Calculated properties

## ZrSi5N8 [I-4], neutral Zr-on-Si antisite (site 2 of 2), 28-atom cell
HSE06@PBE results
calculated widest gap near the Fermi level: 4.062 eV
calculated gap between filled and empty levels: 4.062 eV

## GeSiO4 [Cmmm], B substituting for Si, 1 in 8
PBEsol results
calculated widest gap near the Fermi level: 3.135 eV
calculated gap between filled and empty levels: 0.000 eV

## GaAl2PAs2 [P3m1], neutral As vacancy (next to 4 Al), under +1.5% of biaxial strain in the (0001) plane (on the ordered crystal's own axes), 24-atom cell
r2SCAN results
remark: doubtful: the moment doesn't fit the electron count, so bands are partly filled on this k-mesh
calculated widest gap near the Fermi level: 0.532 eV
calculated gap between filled and empty levels: 0.000 eV

## Hf₃Si₃N₈ [R3, rhombohedral]
HSE06 results
calculated widest gap near the Fermi level: 3.908 eV
calculated gap between filled and empty levels: 3.908 eV

## Zn₂BeS₃ [P3m1, trigonal], neutral Beᵢ defect, 24-atom host supercell
HSE06@PBE results
calculated widest gap near the Fermi level: 1.956 eV
calculated gap between filled and empty levels: 1.956 eV

## zinc-blende SiGe [F-43m], Al substituting for Si, 1 in 16
SCAN results
calculated widest gap near the Fermi level: 0.720 eV
calculated gap between filled and empty levels: 0.000 eV
observed: Si0.5Ge0.5 (alloy, amorphous): optical gap = 1.43 eV (film, hydrogenated a-Si,Ge:H, about 50 at.% Ge, magnetron sputtered, Tauc plot)

## Mo2Se3Te [P3m1], neutral Se vacancy (site 1 of 3), 24-atom cell
HSE06@PBE results
calculated widest gap near the Fermi level: 0.578 eV
calculated gap between filled and empty levels: 0.578 eV
observed: Mo2Se3Te (alloy, P63/mmc): optical gap = 1.42 eV (1 layer, photoluminescence peak)

## AlGaInP₃ [P3m1, trigonal]
HSEsol results
calculated widest gap near the Fermi level: 1.793 eV
calculated gap between filled and empty levels: 1.793 eV

## zinc-blende CuCl [F-43m]
HSEsol results
calculated widest gap near the Fermi level: 2.215 eV
calculated gap between filled and empty levels: 2.215 eV
observed: band gap = 3.39 eV (γ)

## FeNbP [F-43m, cubic], Te_P defect, 25% Te doping
SCAN results
calculated widest gap near the Fermi level: 0.540 eV
calculated gap between filled and empty levels: 0.000 eV

## HfZrSi2O8 [I-4m2]
PBE+rVV10L results
calculated widest gap near the Fermi level: 4.813 eV
calculated gap between filled and empty levels: 4.813 eV

## Zr₃HfO₈ [P-42m, tetragonal]
PBE results
calculated widest gap near the Fermi level: 4.135 eV
calculated gap between filled and empty levels: 4.135 eV

## Zn₅MgO₆ [P3m1, trigonal], neutral V_O defect (site 6 of 6), 36-atom host supercell
HSE06@PBE results
calculated widest gap near the Fermi level: 1.289 eV
calculated gap between filled and empty levels: 1.289 eV

## BiSb3STe5 [Cm]
PBE0@PBE results
calculated widest gap near the Fermi level: 0.938 eV
calculated gap between filled and empty levels: 0.938 eV

## W2SSe3 [P3m1]
r²SCAN+rVV10 results
calculated widest gap near the Fermi level: 1.022 eV
calculated gap between filled and empty levels: 1.022 eV

## AlIn₂P₃ [P3m1, trigonal], neutral V_P defect (next to 3 Al and 1 In), 24-atom host supercell
HSE06 results
calculated widest gap near the Fermi level: 0.508 eV
calculated gap between filled and empty levels: 0.000 eV